How well do first-principles methods describe C6H10N4O8S2Zn (P-1)?

Volume. Calculations give 9.68 Å³/atom with r2SCAN+rVV10. Measurements give 10.07 Å³/atom (298 K, diffraction).